Computed values

With HSEsol, we obtain for cotunnite (PbCl2) (Pnma) a calculated least direct gap of 4.89 eV. As measured, it has a band gap of 4.86 eV (probably a direct gap, at an unstated temperature, from optical spectra, on microcrystals embedded in NaCl).
Calculations on beta-UO3 with DFT (PBE) yield a calculated least direct gap of 1.51 eV. Measurements on it find a band gap of 2.17 eV (experimental value quoted from Idriss).